Computed values

In experiments on SnSe (Pnma), the work function is 3.9 eV. With DFT (PBEsol), we obtain for the (110) facet of NaCl-type tin selenide (14.7 Å thick) a work function φ of 4.13 eV.
Calculations on the (11-20) facet of WMoC2 [#187] (5.8 Å thick) with r2SCAN meta-GGA yield a work function φ of 4.49 eV.
In experiments on NbSe2 (P63/mmc), the work function is 5.9 eV. With PBE+D3(BJ), we obtain for an ultrathin sheet of 1T-niobium diselenide [#164] (2 monolayers) a work function φ of 5.00 eV.
With DFT-LDA, we obtain for the (100) facet of GaAl6 [#12] (14.1 Å thick) a work function φ of 4.15 eV.
Calculations on a (001) surface slab of MoNi (approximately 11 Å in thickness, {001}-oriented in the parent tetragonal frame, manganese in place of the outermost molybdenum) with r2SCAN meta-GGA yield a work function φ of 3.88 eV.
Calculations on the (010) facet of WP2 (tungsten diphosphide) [#36] (22.4 Å thick) with DFT-LDA yield a work function φ of 5.13 eV.
With DFT (PBEsol), we obtain for the (110) facet of CsCl-type MnPd (8.7 Å thick) (remark: not the ground state) a work function φ of 4.61 eV.
Calculations on the (001) surface of MoSi2-type Au2Al [I4/mmm] (17.5 Å film) with r2SCAN meta-GGA yield a work function φ of 4.87 eV.